Crystal  Symmetry  System  Theory  Remark  Result  measured
3R-MoS₂  -  -  r2SCAN+D4  -  B_0 55 GPa  bulk modulus = 49 GPa (3-layer polytype, powder, 300 K, synchrotron X-ray diffraction)
VMn₂Fe  Fm3̄m  -  OFR2  -  enthalpy of formation -0.06 eV per atom  -
InGaTe₅  I4̄  temperature: 600, bands: hse06, carriers: electrons, doping: 19  AMSET without the carriers' screening of phonons (r2SCAN's bands fitted to HSE06's, with spin-orbit coupling)  -  thermoelectric power from AMSET for 10¹⁹ electrons/cm³ at 600 K -381 μV/K; AMSET-calculated power factor (PF) at 600 K, maximised over electron concentration 33.0 μW/(cm K²); peak n-type thermoelectric power factor S²σ at 600 K along the most favorable axis, from AMSET 47.7 μW/(cm K²); thermoelectric power factor (PF) anisotropy ratio, best/worst axis, with electron doping optimised for the best axis (AMSET, T = 600 K) 1.9; peak n-type ZT at 600 K with an assumed lattice thermal conductivity 1.13  -
ZnAlAsSe  P3̄m1  -  r2SCAN+rVV10  -  net magnetization 0.00 μB/atom  -
NaLaPt₂O₆  P2₁/m  -  DFT-r2SCAN  -  net magnetization 0.00 μB/atom  -
AlSi8S  P-3m1  -  rev-vdW-DF2  -  net magnetization 0.00 μB/atom  -
V₃Ru₃Os₂CuGe  R3m  -  DFT-r2SCAN  -  modulus of rigidity 122 GPa; modulus of elasticity 320 GPa  -
La₄O  Pm3̄m  -  Meep, on r2SCAN+rVV10  -  wire grid polarizer contrast ratio at 193 nm 2.8 dB; 193 nm transmittance as a wire-grid polarizer 16 %  -
Nb₃S₂(001) surface  I4/mmm  -  r2SCAN+rVV10  -  E_surf 0.29 J/m2  -
AgCuSiTe3  Cc  temperature: 600, bands: hse06, carriers: electrons, doping: 19  strained cells' stresses (r2SCAN)  -  longitudinal elastic stiffness given to AMSET 79 GPa  -
Mn₃BeSi₄  P4/mmm  -  DFT-PBEsol  -  average volume per atom 10.8 Å³ per atom  -
Cs₃Ag  Cmcm  -  DFT-r2SCAN  the magnetic order is undecided  largest local moment 0.05 μ_B; saturation magnetisation μ_0M_s 0.01 T; spin polarization ratio at the Fermi energy (absolute value) 1 %  -
CsMg₅Ge₂Sb  P4₂/mnm  -  DFT-HSE06  -  average volume per atom 28.1 Å³ per atom  -
Rb₂CdZn₂GeTe₆(001) surface  C2/c  -  DFT-r2SCAN  -  ionization potential 4.37 eV  -
KDyS₂  R3̄m  -  Meep, on r2SCAN with the gap of HSE06  -  wire grid polarizer contrast ratio at 193 nm 25.7 dB; 193 nm transmittance as a wire-grid polarizer 30 %  -
CaY₃Te₄  Pm3̄m  wavelength: 555, thickness: 200  PBEsol, for the best-conducting or the mean polarisation  above a zero of ε1 at 1.81 eV that is too damped to count  lowest plasmon resonance energy (max-conductivity or avg. polarization) 15.30 eV  -